First-principles data

compound, symmetry, case, method, remark, result, experiment
defect chalcopyrite CdGa2S4, I-4, "P substituting for S, 1 in 20", PBEsol+D3, -, total spin magnetic moment of the cell 1 μB; highest spin moment of any atom 0.692 μB, -
silver(I) sulfide (010), "Cmcm, no. 63", slab thickness = 10.4 Å, HSE06@PBE, -, ionization energy 6.72 eV, -
B20 nickel monosilicide, "P2₁3, no. 198", "Al substituting for Ni (AlNi), 25% Al substitution", PBE, -, length of lattice vector a 4.730 Å; average of the 7 shortest interatomic distances from the doping site 2.538 Å; relative change in mean atomic volume 10.89 %, -
beta-GaAlO3, C2/m, -, HSE06@PBE, -, calculated max. energy gap near EF 4.850 eV; calculated electronic gap between occupied and empty levels 4.850 eV, "GaAlO3 (alloy, R-3c): band gap 6.45 eV (film, XPS energy-loss onset)"
CuIn₂ (010), "C2/m, no. 12", slab thickness = 6.9 Å, PBEsol, -, mean nearest-neighbour distance 2.568 Å; height difference between the highest and lowest nuclei in the film 5.054 Å; shortest interatomic distance 2.507 Å, -
SrAg₂AlSb (100), "I4mm, no. 107", slab thickness = 6.7 Å, PBE, doubtful, mean density of states in a window of roughly ±0.2 eV centred on EF 0.363 states/eV per atom, -
LaMnAs (100), "P4/nmm, no. 129", slab thickness = 6.0 Å, PBE, -, magnetic moment per atom 0.53 μ_B/atom, -
In₃GaTeSe₃, "Cm, no. 8", "two-dimensional structure, 1 ML", PBE+D3(BJ), doubtful, conduction band minimum below the vacuum level 4.42 eV, -
Ge3Si3N8, Cc, "Sb substituting for Ge (site 1 of 3), 1 in 6", r2SCAN, -, total spin magnetic moment of the cell 1 μB; highest spin moment of any atom 0.149 μB, -
Si2CGe, R3m, "(11-20) surface, 6.8 Å film", LDA, -, γ_surf 0.91 J/m^2, -
zinc-blende indium bismuthide, -, "Pb substituting for In (PbIn), 1 out of 16", RPBE, doubtful: it includes the strain energy of another functional's geometry, substitution energy 0.35 eV, -
yttrium nickel borocarbide, "I4/mmm, no. 139", "Ti substituting for Y (TiY), 1 out of 5", PBEsol, -, substitution energy 1.42 eV, -
NaLiTa₂O₆, "R3, no. 146", -, optB88-vdW, -, electron effective mass m* 0.89 mₑ, -
ilmenite-type magnesium metasilicate (10-11), -, slab thickness = 11.7 Å, PBE, -, conduction band minimum below the vacuum level 2.01 eV, -
AlBN₂ (11-20), "P3m1, no. 156", slab thickness = 7.1 Å, PBE, -, conduction band minimum below the vacuum level 2.89 eV, -
CrCo₂ (100), "I4/mmm, no. 139", slab thickness = 9.8 Å, MEAM (force field), -, γ_surf 1.98 J/m^2, -
Al2PSb, R3m, -, PET-OMAD-S+D3(BJ) (machine-learned potential), -, cell volume per atom 23.7 A^3/atom, -
H5As3O10, P-1, "sheet, 1 layer", rev-vdW-DF2, -, conduction band minimum below the vacuum level 4.65 eV, -
In₄GaAs₂Sb₃, "Cm, no. 8", -, r2SCAN, -, calculated band gap Eg 0.00 eV, -
Mg3Sn2PbS3Se3, Cm, -, PET-OMat-S (machine-learned potential), -, E_f -0.85 eV per atom, -
Hf₃Zr₂N₅, "C2/m, no. 12", "C substituting for N (CN) (site 2 of 3), 1 out of 15", PBEsol, -, mean density of states in a window of roughly ±0.4 eV centred on EF 0.291 states/eV per atom, -
Ga₂BAs₃ (100), "Imm2, no. 44", slab thickness = 5.7 Å, PBE, -, ionization energy 5.01 eV, -
rock-salt tin(II) selenide, "Fm-3m, no. 225", "neutral antisite Sn on the Se sublattice (SnSe), 32-atom supercell, Se-rich conditions", PBEsol, doubtful, E_f 2.55 eV, -
Ti₂SiGe, "C2/m, no. 12", "neutral Ge-site vacancy (VGe), 28-atom supercell, referenced to the pure elements", PBEsol, doubtful: the cell's symmetry or starting geometry may have kept it from a lower structure, E_f 2.02 eV, -
Si2GeSn, R3m, "(11-20) surface, 6.2 Å film, hydrogen-capped", r2SCAN, -, z_max − z_min of the non-H nuclei in the slab 4.224 Å; minimum pair distance r_min (H atoms omitted) 2.390 Å, -
gamma-lithium metaaluminate (001), -, slab thickness = 4.7 Å, PBE, -, ionization energy 6.15 eV, -
hexagonal-diamond Ge, P63/mmc, "(0001) surface, 9.9 Å film, hydrogen-capped", r2SCAN, -, z_max − z_min of the non-H nuclei in the slab 7.334 Å; minimum pair distance r_min (H atoms omitted) 2.438 Å, -
VSnS₂Se₂, "C2/m, no. 12", "two-dimensional structure, 2-layer-thick film", PBE+D3(BJ), -, mean nearest-neighbour distance 2.457 Å; geometric thickness (center to center of the outermost atoms) 9.137 Å; average interlayer spacing 5.829 Å, -
Ni₂Cu₃, -, "(001) thin film, t_film ≈ 13 Å, surface ∥ parent {110}_cubic, outermost Ni → Pt", PBEsol, -, mean density of states in a window of roughly ±0.2 eV centred on EF 0.921 states/eV per atom, -
Bi2Te2Se, R-3m, "sheet, 1 layer", HSE06@PBE, -, conduction band minimum below the vacuum level 4.27 eV, -
LiFe₆Ge₄ (0001), "R-3m, no. 166", slab thickness = 19.1 Å, PBEsol, -, mean nearest-neighbour distance 2.429 Å; height difference between the highest and lowest nuclei in the film 17.88 Å; shortest interatomic distance 2.411 Å, -
In₂GaAs₃ (100), "Imm2, no. 44", slab thickness = 8.4 Å, PBEsol, -, mean nearest-neighbour distance 2.507 Å; height difference between the highest and lowest nuclei in the film 6.894 Å; shortest interatomic distance 2.430 Å, -